First-principles data

1. HfGeO4 (hafnium germanate) (space group P4/nbm): r²SCAN volume 10.1 Å³ per atom; vs observed: HfGeO4 (I41/a): volume = 10.34 Å³/atom (diffraction)
2. Sr3CoC3PN2 (space group Pm): SevenNet-l3i5 (machine-learned potential) volume 20.1 Å³ per atom
3. La4CoBi2 (space group Cmmm): SevenNet-0 (machine-learned potential) volume 30.8 Å³ per atom
4. V3CrAl5 (space group Imm2): r²SCAN (remark: doubtful) volume 14.8 Å³ per atom
5. Ag2PbMnCl6 (space group R-3): r²SCAN volume 26.0 Å³ per atom
6. CrB-type nickel monoboride: SevenNet-l3i5 (machine-learned potential) volume 8.0 Å³ per atom; vs observed: volume = 8.02 Å³/atom (diffraction)
7. Zr2Sn (space group P4/nmm): r²SCAN+rVV10 volume 22.8 Å³ per atom
8. BaMg2AuSi (space group Fmm2): GGA-PBEsol volume 24.0 Å³ per atom
9. PdCo2NiGe2 (space group P3m1): SevenNet-0 (machine-learned potential) volume 12.8 Å³ per atom
10. Ca3Pd (space group Pnma): MACE-MPA-0 (machine-learned potential) volume 31.8 Å³ per atom
11. VSe2 (vanadium(IV) selenide) (space group R3m): rVV10 volume 20.9 Å³ per atom
12. spinel ZnGa2O4 (space group Fd-3m): HSE volume 10.4 Å³ per atom
13. CsHO (space group Pnma): GGA-PBEsol volume 17.5 Å³ per atom
14. B3PAsSb (space group Cm): GGA-PBEsol volume 14.2 Å³ per atom
15. Sc4AsTe3 (space group I4/mmm): r²SCAN volume 24.4 Å³ per atom
16. Hf6CrSnPb (space group P-6): OFR2 volume 20.7 Å³ per atom
17. SiSnBi (space group Cm): SevenNet-l3i5 (machine-learned potential) volume 25.8 Å³ per atom
18. La5YAs6 (space group C2/m): PET-OMAD-S (machine-learned potential) volume 28.2 Å³ per atom
19. LiMnCl3 (space group R-3): GGA-PBEsol volume 19.8 Å³ per atom
20. Ba2MgAu6Al (space group R-3m): PET-OMat-S (machine-learned potential) volume 25.8 Å³ per atom
21. CuGaSe2 (CGSe) (space group I-42m): HSE volume 24.6 Å³ per atom; vs observed: CuGaSe2 (I-42d): volume = 21.76 Å³/atom (293 K, diffraction)
22. cubic perovskite monostrontium ruthenate: HSE volume 12.0 Å³ per atom; vs observed: SrRuO3 (Pnma): volume = 12.08 Å³/atom (diffraction)
23. CaY2As2 (space group P4/mbm): r²SCAN+D3(BJ) volume 24.1 Å³ per atom
24. KHCl2 (space group C2/m): r²SCAN volume 30.7 Å³ per atom
25. PdPtGe2S8 (space group C2/m): LDA (remark: doubtful: it relaxed to a cell whose proportions differ from the given one's by over 8%) volume 17.4 Å³ per atom
26. MgHf5Ni6 (space group Immm): MACE-MPA-0 (machine-learned potential) volume 16.1 Å³ per atom
27. Mg3VRh4 (space group R-3m): r²SCAN volume 14.3 Å³ per atom
28. brannerite UTi2O6: GGA-PBEsol volume 12.1 Å³ per atom; vs observed: volume = 12.45 Å³/atom (diffraction)
29. Mg4Rh8AlSi3 (space group Pm-3m): GGA-PBEsol volume 13.2 Å³ per atom
30. La4PtCu3 (space group Pmm2): GGA-PBEsol volume 24.0 Å³ per atom
31. WPd12 (space group Im-3): r²SCAN volume 15.5 Å³ per atom
32. Zr3Fe (space group P4/mmm): GGA-PBEsol volume 18.6 Å³ per atom; vs observed: Zr3Fe (Cmcm): volume = 20.09 Å³/atom (diffraction)